Calculated properties

Task: estimate the PBEsol+SOC result for the (11-20) surface of SrCoNi2 in R-3m (4.0 Å film).
Answer: computed Eg 0.0 eV

Q: What does HSE give for the (11-20) surface of LaScO3 in P-6m2 (8.9 Å film)?
A: The computed Eg is 1.7 eV.
Measurements on bulk LaScO3 (Pnma) find a band gap of 6.0 eV (onset of optical conductivity).

Q: What does HISS give for a (100) film of Ca3Mg2Zn2 (about 11 Å thick (on the ordered crystal's own axes), with Cd for the outermost Mg)?
A: The computed Eg is 0.0 eV.

Task: estimate the HSE result for the (1 1 0) surface of Cl6 Cs2 Se1 in #225 (slab thickness = 14.5 Å).
Answer: computed Eg 3.6 eV

Task: estimate the r2SCAN+rVV10 result for the (110) surface of Sc4TiIn5 in P4/mmm (8.8 Å film).
Answer: computed Eg 0.0 eV

Task: estimate the WC result for La3Cu in Imm2.
Answer: computed Eg 0.0 eV

Q: What does vdW-DF-cx give for the (0 1 0) surface of Nb1 Ti3 in #38 (slab thickness = 9.5 Å)?
A: The computed Eg is 0.0 eV.
Experimentally, bulk Nb1 Ti3 (phase not stated) has a band gap of 0 eV (a metal, no gap).

Q: What does GGA-PBEsol give for a (100)-oriented film of Rh7 V3 (t_film ≈ 13 Å, surface ∥ parent {110}_cubic, outermost Rh → Pt)?
A: The computed Eg is 0.0 eV.

Q: What does HSE give for Ba5Bi2O2 in C2/m?
A: The computed Eg is 1.4 eV.

Q: What does optB88-vdW give for the (110) surface of In2AlAs3 in Cmc21 (4.1 Å film)?
A: The computed Eg is 2.0 eV.

Task: estimate the HSE result for TiMnRh2 in P4/mmm.
Answer: computed Eg 0.0 eV

Q: What does r²SCAN give for the (1 0 0) surface of As1 Nb1 O1 Y1 in #129 (slab thickness = 5.9 Å)?
A: The computed Eg is 0.0 eV.

Task: estimate the HISS result for beta-Nb2C in P-31m.
Answer: computed Eg 0.0 eV
In experiments on NbC0.5 (alloy, orthorhombic), the band gap is 0 eV (a metal, no gap).

Task: estimate the MS1 result for Al5 Co4 Cu1 in #12.
Answer: computed Eg 0.0 eV

Q: What does MVS give for La3YBi2Sb2 in Cmmm?
A: The computed Eg is 0.0 eV.

Q: What does HSE give for the (0 1 0) surface of Al2 La3 Sn2 in #71 (slab thickness = 4.6 Å)?
A: The computed Eg is 0.0 eV.

Q: What does HSE give for a (0001)-oriented film of Al4 Ir2 Mn1 (~13 Å thick, indexed on the ordered crystal's axes, outermost Al replaced by In)?
A: The computed Eg is 0.0 eV.

Q: What does vdW-DF2 give for the (10-10) surface of Cl3 Co1 K1 in #194 (slab thickness = 17.7 Å)?
A: The computed Eg is 0.0 eV.

Q: What does r²SCAN give for Ge3 Mo4 V1 in #140?
A: The computed Eg is 0.0 eV.

Task: estimate the HISS result for the (1 0 0) surface of Ga5 Hf1 Mg2 in #139 (slab thickness = 4.0 Å).
Answer: computed Eg 0.0 eV

Task: estimate the HSE result for the (1 0 0) surface of La1 Nb1 O1 P1 in #129 (slab thickness = 10.0 Å).
Answer: computed Eg 0.0 eV

Task: estimate the GGA-PBEsol result for the (10-10) surface of Fe5 Si1 in #164 (slab thickness = 13.6 Å).
Answer: computed Eg 0.0 eV

Task: estimate the HSEsol result for a (100) film of Au2Ag3 (about 10 Å thick).
Answer: computed Eg 0.0 eV

Q: What does HSE give for a (0001) film of Ca3Mg4Y2 (about 10 Å thick (on the ordered crystal's own axes), with Ba for the outermost Ca)?
A: The computed Eg is 0.0 eV.

Task: estimate the BEEF-vdW result for Hf6 Nb6 Si1 Sn3 in #148.
Answer: computed Eg 0.0 eV

Q: What does HISS give for the (110) surface of Rh3Pd in P4/mmm (7.6 Å film)?
A: The computed Eg is 0.0 eV.

Q: What does HSE12 give for a (11-20)-oriented film of Ag1 Ni1 Pt2 (approx. thickness 8 Å, Au instead of the outermost Ag)?
A: The computed Eg is 0.0 eV.

Task: estimate the HSE result for At4 Ba4 Pb1 in #12.
Answer: computed Eg 0.8 eV

Task: estimate the DFT-LDA result for Pt4Ag in C2/m.
Answer: computed Eg 0.0 eV

Q: What does DD-r2SCANH give for Fr3Cu2AgSb2 in C2/m?
A: The computed Eg is 2.1 eV.

Q: What does HSE give for Ag1 Cl2 Cs1 in #63?
A: The computed Eg is 3.6 eV.
Experiment gives it an optical gap of 4.38 eV (powder, indirect, microcrystals grown with NaCl additive (Na/Ag = 0.5), Tauc plot).

Task: estimate the HISS result for Sc1 Zn5 Zr2 in #139.
Answer: computed Eg 0.0 eV